DFT results

Formula & Space group & Case & measured & Functional & Remark & Result \\
\hline
rhombohedral CdAlSbSe & R3m & - & - & r²SCAN+rVV10 & - & bulk elastic modulus 55 GPa \\
tetragonal MnCo₈ intermetallic & I4/mmm & neutral cobalt-site vacancy & - & r2SCAN & - & energy to create a vacancy of the most electronegative constituent 1.77 eV; change in total cell magnetization due to one vacancy -1.3 μB \\
monoclinic barium bismuth oxide BaBi₂O₄ & C2/m & - & - & r²SCAN+rVV10 & - & frequency of the lowest-lying optic mode at the zone centre 38 cm-1; highest phonon frequency at Γ with the non-analytical term correction 673 cm-1 \\
Cu5S4 & P-3m1 & - & - & r²SCAN+rVV10 & - & volume per atom 16.2 Å³ per atom \\
SrCaI4 & Cmmm & no spin & - & r²SCAN+rVV10 & - & calculated density 3.93 g/cm^3; atomization energy per atom 3.51 eV/atom \\
Li2NiO2 & Immm & - & - & r2SCAN & - & modulus of elasticity in shear 58 GPa; Young's modulus 147 GPa \\
TiS3 & P21/m & - & - & optB86b-vdW & - & formation energy per atom -1.09 eV/atom \\
orthorhombic cerium zirconium oxide Ce₅Zr₃O₁₆ & C222 & - & - & HSE06 & - & calculated direct band gap 3.60 eV; calculated energy gap including spin-orbit interaction 3.42 eV \\
rhombohedral Cu₁₇Sn₂ intermetallic & R3̄m & - & - & r2SCAN & - & formation energy per atom 0.10 eV/atom \\
monoclinic Ag₂Te₂S(001) & C2/m & - & - & RPBE & relaxed again to a c axis 28% longer than its try's & Ead of H using RPBE 0.10 eV; RPBE-calculated adsorption energy E_ads for OH 1.05 eV; DFT-RPBE adsorption energy of atomic hydrogen minus that of OH -0.95 eV \\
tetragonal hafnium titanium oxide Hf₂TiO₆ & P4₂/mnm & - & - & r²SCAN+rVV10 & - & elongation of the Wulff polyhedron 1.37; flatness of the Wulff polyhedron 1; surface area fraction of the dominant form on the equilibrium crystal shape 53 %; Wulff-averaged surface energy 1.384 J/m2; nanoparticle formation energy (size 5 nm) -3.511 eV/atom; equilibrium morphology sphericity 0.90 \\
Cu2HgSnS4 & I-42m & - & band gap = 0.83 eV (powder, UV/Vis/NIR diffuse reflectance) & HSE06 & - & calculated Eg 0.71 eV \\